Computed values

At the HSE06 level, ordered Ga0.75Al1.25O3 (R3) shows a calculated electronic band gap of 6.32 eV. At the r2SCAN level, NaBiO3 (sodium bismuth oxide) (Fd-3m) shows a calculated electronic band gap of 0.60 eV. As measured, NaBiO3 (R-3) has a band gap of 2.62 eV. According to HSE06, NaBPO4F (P21) has a calculated electronic band gap of 7.71 eV. According to HSE06, LiLu5S8 (lithium lutetium sulfide) (C2/m) has a calculated electronic band gap of 2.23 eV. At the HSE06 with spin-orbit coupling level, Pb1 S1 Se1 Sn1 (Pmn2_1) shows a calculated electronic band gap of 1.07 eV. According to HSE06, Cs2CuAlP2 (cesium copper aluminum phosphide) (P4_2/m) has a calculated electronic band gap of 2.09 eV. At the PBE level, YbI2 (ytterbium iodide) (Cmce) shows a calculated electronic band gap of 0.96 eV. According to r2SCAN, LiMgN (lithium magnesium nitride) (F-43m) has a calculated electronic band gap of 3.03 eV. Experiment gives LiMgN (alloy, Fm-3m) a band gap of 3.2 eV (photoacoustic spectroscopy). At the r2SCAN level, antiperovskite Sc3InB shows a calculated electronic band gap of 0.00 eV. According to HSE06, Li3CuS2 (R3m) has a calculated electronic band gap of 3.10 eV. According to r2SCAN, B4 O12 Si3 (Cm) has a calculated electronic band gap of 6.91 eV. According to HSE06, BaSi2B2O8 (P-3) has a calculated electronic band gap of 7.13 eV. At the DD-r²SCANH with spin-orbit coupling level, B2 Bi1 Lu1 O6 (R-3) shows a calculated electronic band gap of 5.40 eV. At the HSE06 level, LiGe (lithium germanide) (I4_1/a) shows a calculated electronic band gap of 0.00 eV. According to r²SCAN+rVV10, Pt3S2Br2 (Immm) has a calculated electronic band gap of 0.69 eV. According to r2SCAN, CsBaSb (cesium barium antimonide) (Pnma) has a calculated electronic band gap of 1.66 eV. According to HSE06, Cl1 Hg1 O2 Tl1 (C2/m) has a calculated electronic band gap of 1.51 eV. At the HSE06 level, RbCuS (rubidium copper sulfide) (P6_3/mmc) shows a calculated electronic band gap of 1.57 eV. At the HSEsol level, CdInAlTe4 (cadmium indium aluminum telluride) (I-4) shows a calculated electronic band gap of 2.10 eV. At the r²SCAN+rVV10 level, Cl2 Pd1 Se6 (P2_1/c) shows a calculated electronic band gap of 1.22 eV. At the DD-r²SCANH level, Li2MgS2 (P63mc) shows a calculated electronic band gap of 5.81 eV. According to r²SCAN+D4, Bi4 Ge5 Te11 (R-3m) has a calculated electronic band gap of 0.74 eV. At the r2SCAN level, RbSr2Nb3O10 (P4/mmm) shows a calculated electronic band gap of 1.99 eV. At the HSE06 level, YCuTe2 (yttrium copper telluride) (Pnma) shows a calculated electronic band gap of 1.21 eV. In the lab, YCuTe2 (low-temperature trigonal, P-3m1) shows a band gap of 0.6 eV (ceramic). According to HSE06, Ag1 B2 O6 Pa1 (R-3) has a calculated electronic band gap of 4.14 eV. According to HSE06, Al2 Ba3 Cl2 O5 (I4/mmm) has a calculated electronic band gap of 4.53 eV. According to r²SCAN+D4, Cl3 F6 Sb1 (P2_1/c) has a calculated electronic band gap of 2.64 eV. According to r2SCAN, TaNiP (tantalum nickel phosphide) (Pnma) has a calculated electronic band gap of 0.00 eV. According to PBE, Fe2TaSi (Fm-3m) has a calculated electronic band gap of 0.00 eV. At the r2SCAN level, SrBiTe (Pmn21) shows a calculated electronic band gap of 0.06 eV. At the HSE06 level, Ba3Lu4O9 (R3) shows a calculated electronic band gap of 5.07 eV. In experiments on it, the band gap is 5.64 eV (powder, diffuse reflectance). At the r²SCAN+U level, Mn2 O6 Te1 (P2_1/c) shows a calculated electronic band gap of 0.13 eV.